DFT results

Q: What does PBE+D3(BJ) give for delafossite AgAlO2 (R-3m)?
A: The mean electronic relative permittivity is 5.887 and the long-wavelength refractive index (mean over directions) is 2.426.

Q: What does GGA-PBE give for GeO2 (P6322) (remark: doubtful)?
A: The lowest optical phonon at the zone centre (negative if imaginary) is -97.81 cm⁻¹.

Task: estimate the GGA-PBEsol result for BaCaCr2O6 (P4/mmm) (spins ferromagnetic).
Answer: volume 11.1 Å³/atom

Q: What does GGA-PBEsol give for O2Sr (I4/mmm) (remark: doubtful)?
A: The hole mass (harmonic mean over directions) is 2.348 m_e.

Task: estimate the PBE0@PBE result for ordered Ga0.375Al0.625As (P3m1).
Answer: calculated smallest direct gap 2.318 eV

Task: estimate the HSE result for CuInC2O6 (R-3) (+2.25% biaxial strain in the (0001) plane).
Answer: calculated band gap 2.10 eV

Task: estimate the GGA-PBE result for Ga3AlN4 (P-43m) (+0.5% uniaxial strain along [111]).
Answer: energy relative to the unstrained cell 0.295 meV/atom and uniaxial stress, positive in tension 1.764 GPa

Task: estimate the PET-OMat-S (machine-learned potential) result for zinc-blende CdO (under biaxial strain of +1.5% in the (001) plane, other dimensions fixed).
Answer: lowest optical phonon at the zone centre (negative if imaginary) 290.9 cm⁻¹

Task: estimate the PET-OMat-S (machine-learned potential) result for C2CrNb (P-6m2).
Answer: bulk modulus 288 GPa

Task: estimate the r²SCAN result for Fe3La2Ru3Si4 (P2/m) (uniaxial strain ∥ [010]: -1%).
Answer: net magnetic moment 0.43 μB/atom

Task: estimate the LDA result for Ge.
Answer: Poisson's ratio (Hill average) 0.220, Vickers hardness (empirical estimate) 7.588 GPa, longitudinal speed of sound in a polycrystal 5.093 km/s, transverse speed of sound in a polycrystal 3.050 km/s and elastic Debye temperature 356.8 K
Experiment gives it a Poisson's ratio of 0.207 (isotropic average of measured elastic constants), a Knoop hardness of 780 kgf/mm², or 7.65 GPa (diamond, 300 K), a longitudinal speed of sound of 5.295 km/s (cubic, 0 K), a transverse speed of sound of 3.1 km/s (293 K) and a Debye temperature of 374 K (pure).

Q: What does GGA-PBEsol give for Ga2In4P3Sb3 (Cm) (under biaxial strain of +1.6% in the (001) plane, other dimensions fixed)?
A: The energy relative to the unstrained cell is 5.235 meV/atom and the mean in-plane stress, positive in tension is 1.886 GPa.